DFT results

crystal & space group & case & method & remark & volume [Å³ per atom] & expt. \\
\hline
C14H18Br2I2N2 & No. 2 & - & PBEsol & - & 13 & volume = 12.17 Å³/atom (120 K, diffraction) \\
Pb3P4 & No. 215 & - & LDA & doubtful: this method may have relaxed the cell to another structure than the given one & 24 & - \\
GaZnCuSe3 & No. 8 & 57% unlike-species pairs, Cm ordering & r2SCAN & - & 22 & - \\
Ta2FeSi2 & P4/mbm & - & optB88-vdW & - & 14 & - \\
Ga5Pt2 & No. 166 & - & PET-OMAD-S (machine-learned potential) & - & 18 & - \\
Li7Rh & No. 225 & - & LDA & - & 14 & - \\
mitrofanovite Pt3Te4 & R-3m & at 1 GPa & r2SCAN & - & 24 & Pt3Te4 (R-3m) at ambient pressure: volume = 23.21 Å³/atom (diffraction) \\
InSb3S2Te4 & No. 6 & (001) in-plane biaxial strain of +1% & rev-vdW-DF2 & - & 30 & - \\
In5LiS4Se4 & No. 111 & uniaxial strain ε = -1% along [110] & PET-OMAD-S (machine-learned potential) & - & 26 & - \\
NbIr2Ge2 & No. 139 & - & PBEsol & - & 16 & - \\
C4H6N2O2Ge & No. 59 & - & HSE06+D3 & - & 11 & - \\
HfSeTe & No. 5 & - & r²SCAN+D3(BJ) & - & 29 & - \\
Rb2Cu2STe & Amm2 & - & PBEsol & - & 33 & - \\
TiSn2Pt2Se10 & C2/m & - & rev-vdW-DF2 & - & 23 & - \\
Sb8O8Te3S & P4/mmm & - & MACE-MPA-0 (machine-learned potential) & - & 19 & - \\
ZrSn2S3Te3 & No. 156 & - & r²SCAN+rVV10 & - & 28 & - \\
Hf4N5 & No. 12 & - & MACE-MPA-0 (machine-learned potential) & - & 13 & - \\
Ir2RuWO8 & No. 35 & - & r2SCAN & - & 11 & - \\
chalcopyrite CdGeAs2 & No. 122 & - & HSE06 & - & 25 & - \\
PtHfGe & No. 62 & - & PET-MAD-S 1.6 (machine-learned potential) & - & 17 & - \\
MnCo3Ga2 & P-3m1 & +1.2% uniaxial strain along [1-100] & MACE-MPA-0 (machine-learned potential) & - & 12 & - \\
CaPb2Te3 & Immm & - & PET-OMat-S (machine-learned potential) & - & 35 & - \\
AlAgS2 & No. 33 & - & PBEsol & - & 21 & AlAgS2 (P3m1): volume = 18.14 Å³/atom (diffraction) \\
Au2Ag2SnBi & Cmcm & - & PET-OMat-S (machine-learned potential) & - & 22 & - \\
monoclinic benzene (C6H6) & - & - & HSE06+D3(BJ) & - & 9 & volume = 8.51 Å³/atom (296 K, diffraction) \\
AuNi3 & No. 194 & - & HSE06 & doubtful & 13 & - \\
NbTlBa2O6 & No. 148 & uniaxial strain ε = +1.6% along [0001] & MACE-MPA-0 (machine-learned potential) & - & 16 & - \\
MgSnPbTe3 & No. 44 & (100) in-plane biaxial strain of +3% & MACE-MPA-0 (machine-learned potential) & - & 33 & - \\
PuNTe & P4/nmm & - & rVV10 & - & 21 & - \\
PdPt2TeSe5 & No. 8 & - & HSEsol & - & 21 & - \\
NbZrSi2Sb2 & No. 99 & - & MS-PBEl & - & 19 & - \\
Zn4S3Te & No. 6 & - & r2SCAN & - & 22 & - \\